rhombohedral GaAlSbAs [R3m]
functional: LDA
V/N: 25.1 Å³ per atom

rocksalt YP
functional: r²SCAN
V/N: 22.9 Å³ per atom
experiment: volume = 22.69 Å³/atom (diffraction)

WTiSSe3 [P3m1], -1.5% biaxial strain in the (0001) plane
functional: GFN1-xTB (tight binding)
V/N: 17.8 Å³ per atom

monoclinic cadmium mercury telluride (Cd4HgTe5) [Cm]
functional: PBEsol
V/N: 34.3 Å³ per atom

tetragonal NbRu, at p = 5 GPa
functional: PET-OMat-S (machine-learned potential)
V/N: 15.8 Å³ per atom
experiment: NbRu (P4/mmm) at ambient pressure: volume = 15.88 Å³/atom (diffraction)

rhombohedral VWCN [R3m], ε_[0001] = +2%, uniaxial
functional: SevenNet-0 (machine-learned potential)
V/N: 9.8 Å³ per atom

monoclinic zirconium scandium nitride (ZrSc5N6) [C2/m]
functional: PET-OMat-S (machine-learned potential)
V/N: 11.6 Å³ per atom

cubic tin oxide (SnO) [Fm-3m]
functional: PBEsol+U
V/N: 16.2 Å³ per atom
experiment: SnO (P4/nmm): volume = 18.13 Å³/atom (296 K, diffraction)

monoclinic magnesium cadmium zinc selenide (Mg2CdZnSe4) [C2/m]
functional: PBEsol
V/N: 20.4 Å³ per atom

monoclinic tungsten molybdenum oxide (WMo3O12) [Pm], under biaxial strain of +2.4% in the (001) plane
functional: rVV10
V/N: 13.1 Å³ per atom

triclinic Hg2SSe [P1]
functional: Stillinger-Weber (force field)
V/N: 26.6 Å³ per atom

cubic strontium barium titanium oxide (SrBaTi2O6) [Fm-3m]
functional: rigid-ion Morse (force field)
V/N: 12.5 Å³ per atom